{"compound": "YGa2", "space_group": "P6/mmm, hexagonal", "method": "BEEF-vdW", "mean atomic volume [Å3/atom]": 21.2, "expt.": "volume 21.05 Å³/atom (diffraction)"}
{"compound": "LiSc2TaO6", "space_group": "R3, rhombohedral", "method": "MACE-MPA-0 (machine-learned potential)", "remark": "without LO-TO splitting", "ω_max(Γ) [cm-1]": 728}
{"compound": "CdRh2In", "space_group": "Fm-3m, cubic", "method": "SG4", "softest optical mode frequency at q = 0 (negative if unstable) [cm-1]": 156.7}
{"compound": "MgZn3S4", "space_group": "P3m1, trigonal", "method": "vdW-DF-cx", "mean atomic volume [Å3/atom]": 20.4}
{"compound": "Li2CrOF5", "space_group": "Cm, monoclinic", "method": "PET-OMat-S (machine-learned potential)", "GH [GPa]": 22.74, "isotropic Young's modulus in the Voigt–Reuss–Hill (VRH) scheme [GPa]": 57.52, "νH": 0.265, "speed of sound (longitudinal, polycrystalline) [km s⁻¹]": 5.079, "shear sound speed (polycrystalline) [km s⁻¹]": 2.873, "ΘD (elastic) [K]": 417.3}
{"compound": "RuGa2", "space_group": "P4/mmm, tetragonal", "method": "r2SCAN", "product of resistivity and electron mean free path in the ab plane [10⁻¹⁶ Ω m²]": 9.706, "c-axis resistivity–mean free path product [10⁻¹⁶ Ω m²]": 11.45}
{"compound": "SrIn2I4", "space_group": "C2/m", "system": "at 1 GPa", "method": "LDA", "mean atomic volume [Å3/atom]": 36.3}
{"compound": "VF5", "space_group": "Cc, monoclinic", "system": "at a pressure of 0.5 GPa", "method": "rVV10", "softest optical mode frequency at q = 0 (negative if unstable) [cm-1]": 12.13}
{"compound": "LiZnSn", "space_group": "F-43m, cubic", "method": "HSE06", "computed band gap [eV]": 0.00}
{"compound": "HfVTi2N4", "space_group": "Pmmm, orthorhombic", "method": "PET-MAD-S 1.6 (machine-learned potential)", "mean atomic volume [Å3/atom]": 9.9}
{"compound": "W2IrPt", "space_group": "Pmmm, orthorhombic", "method": "HSE06", "computed band gap [eV]": 0.00}
{"compound": "Ga2B4N3P3", "space_group": "C222, orthorhombic", "system": "cell parameters taken from Al2B4N3P3", "method": "HSE06", "computed minimum direct energy gap [eV]": 1.376}
{"compound": "BaHfBi2", "space_group": "R-3m, rhombohedral", "system": "(0001) in-plane biaxial strain of +2%", "method": "PET-OMat-S (machine-learned potential)", "elastic strain energy [meV atom⁻¹]": 4.853, "mean biaxial stress (tension positive) [GPa]": 1.064}
{"compound": "CaCuAl", "space_group": "P-6m2", "method": "SCAN", "remark": "doubtful: it includes the strain energy of another functional's geometry", "total energy with respect to the P-62m structure [meV atom⁻¹]": 57.40}
{"compound": "Ca2MgPAs", "space_group": "Cmc21, orthorhombic", "system": "+2.4% (010) biaxial strain, out-of-plane dimension fixed", "method": "r2SCAN", "low-frequency dielectric constant": 15.7}
{"compound": "InSbTe4", "space_group": "C2/m, monoclinic", "method": "HISS+SOC", "computed band gap [eV]": 0.00}